DFT results

At the the Hubbard-I limit (on PBEsol, with multiplets scaled to measurement) level, half-Heusler GdPdBi shows a f ion's valence in the Hubbard-I limit of 3 and an energy to bring an electron from the filled bands into the f shell, in the Hubbard-I limit of 4.9 eV.